spinel silver(I) molybdate
functional: BLYP
ω_max(Γ) with LO-TO splitting: 816 cm-1

monoclinic cadmium metasilicate (CdSiO3) (space group P21/c)
functional: r²SCAN0
computed band gap Eg: 5.63 eV
measured: band gap = 5.1 eV (powder, 10 K, synchrotron UV-VUV luminescence excitation edge)